First-principles data

According to SevenNet-0 (machine-learned potential), PdNiAuIn (space group Pmmm) (-2% biaxial strain in the (001) plane) (remark: doubtful: it relaxed to a cell whose proportions differ from the given one's by over 8%) has an average volume per atom of 16 A^3/atom. At the r²SCAN level, AgPbBr₃ (space group Pm, #6) ((001) in-plane biaxial strain of -1.2%) (remark: without LO-TO splitting) shows a highest optical phonon frequency at Γ of 152 cm-1. According to r²SCAN, Sr2MnO3 (space group Immm) has an average volume per atom of 15 A^3/atom. According to GGA-PBEsol, AlGa₃P₂Sb₂ (space group C2, #5) ((100) in-plane biaxial strain of -1%) (remark: doubtful) has a static dielectric constant of 15. At the evGW0@PBEsol level, RbGe (space group P6̄2m, #189) shows a theoretical energy band gap of 2.3 eV. At the PBEsol+DMFT level, MnCdSe₂ (space group R3̄m, #166) (in the unit cell of MnHgSe₂) shows a theoretical energy band gap of 0.0 eV. At the HSE level, Ti₃SbGa₂N₂ (space group P3m1, #156) shows a heat of formation of -0.8 eV/atom. According to GGA-PBEsol, ScAlN₂ (space group P4/nmm, #129) has an average volume per atom of 10 A^3/atom. At the GGA-PBEsol level, Li₂MgZnN₂ (space group R3m, #160) ([112̄0]–[11̄00] shear strain: +1.5%) shows a static dielectric constant of 13. According to AM05, TiCu₂ (space group Cmcm, #63) has a theoretical energy band gap of 0.0 eV. According to HSE12, PdNiCuSi (space group I4̄m2, #119) has a theoretical energy band gap of 0.0 eV. According to PET-OMat-S (machine-learned potential), Co₂AlSi₂ (space group P3̄m1, #164) ((101̄0) in-plane biaxial strain of +1.5%) has an average volume per atom of 13 A^3/atom. At the vdW-DF3-opt2 level, LaH₂I (space group P3̄m1, #164) shows a heat of formation of -1.1 eV/atom. At the TASK level, MgS (space group R3m, #160) shows a theoretical energy band gap of 5.9 eV. According to PBE0, K2NiF4-type Ca₂SiO₄ ((100) in-plane biaxial strain of +2%) has an average volume per atom of 11 A^3/atom. Experimentally, unstrained Ca2SiO4 (P21/c) has a volume of 12.32 Å³/atom (diffraction). At the PET-MAD-S 1.6 (machine-learned potential) level, Ba₂AgP (space group R3̄m, #166) shows a minimum optical phonon frequency ω_min at the Γ point (imaginary modes negative) of 57.20 cm-1. At the PET-OMat-S+D3(BJ) (machine-learned potential) level, Na₂PtI₆ (space group R3̄, #148) (remark: without LO-TO splitting) shows a highest optical phonon frequency at Γ of 174 cm-1. According to SCAN, Rh₅CuAl₄ (space group P4/mmm, #123) has an average DOS within approximately ±0.2 eV of the Fermi level of 0.279 states/eV per atom. According to HSEsol, RhPt₂Sn (space group P4/mmm, #123) has an average volume per atom of 15 A^3/atom. At the r²SCAN level, KLiB₂O₄ (space group I4̄, #82) shows an electron effective mass m* of 0.66 m_e. According to SevenNet-0+D3(BJ) (machine-learned potential), Ga2O3 (space group Pnma) (remark: doubtful: the cells may differ in a second way, such as a distortion that only some of them made, so their differences needn't come from the stated change) has an average volume per atom of 12 A^3/atom. In experiments on Ga2O3 (C2/m), the volume is 10.44 Å³/atom (273 K, diffraction). According to GGA-PBEsol, GaAlP2 (space group R3m) (at 1.5 GPa) has an average volume per atom of 20 A^3/atom. At the rVV10 level, TaWSe₂Te₂ (space group P3m1, #156) ((0001) in-plane biaxial strain of +1%) (remark: without LO-TO splitting) shows a highest optical phonon frequency at Γ of 251 cm-1. At the rVV10 level, Sn₂PtS₆ (space group C2/m, #12) shows a heat of formation of -0.5 eV/atom. At the LDA level, Ca₂IrNi (space group R3m, #160) (in the unit cell of Sr₂IrNi) shows an average DOS within approximately ±0.2 eV of the Fermi level of 0.963 states/eV per atom and an average band velocity magnitude at EF of 2.348 10⁵ m/s. At the AM05 level, V4Ir (space group C2/m) shows an average DOS within approximately ±0.2 eV of the Fermi level of 0.725 states/eV per atom. At the r²SCAN level, HfZrSb (space group C2/c, #15) shows a calculated density of 9.719 g/cm³, an average nearest-neighbor distance ⟨dNN⟩ of 2.916 Å, an a of 5.840 Å, a length of lattice vector b of 15.69 Å, a unit-cell parameter c of 5.842 Å and a β (conventional cell) of 90.60 deg. According to r²SCAN, MnGa (space group Cmcm, #63) has an average DOS within approximately ±0.2 eV of the Fermi level of 0.538 states/eV per atom, an average band velocity magnitude at EF of 5.119 10⁵ m/s, an electron spin polarization in an energy window around EF of -46.02 % and a max. atomic spin moment ms of 3.567 Bohr magnetons. At the HSE level, AlN (space group P6₃/mmc, #194) shows a theoretical energy band gap of 6.3 eV. Experiment gives AlN (2H, P63mc) a band gap of 6.2 eV (direct). According to PET-OMat-S (machine-learned potential), W₂IrNi (space group Pmm2, #25) ([100] axis strained uniaxially by +3%) has a minimum optical phonon frequency ω_min at the Γ point (imaginary modes negative) of 77.93 cm-1. At the LDA level, BiSb₃S₄TeSe (space group Cm, #8) (remark: doubtful: it includes the strain energy of another functional's geometry) shows a BiSb₃S₄Te₂–BiSb₃S₄Se₂ mixing energy (Cm endmembers as reference) of 2.034 meV atom⁻¹. According to SCAN, 2H-TaSe2 (space group P63/mmc) (-1.6% uniaxial strain along [1-100]) has an average DOS within approximately ±0.2 eV of the Fermi level of 0.775 states/eV per atom.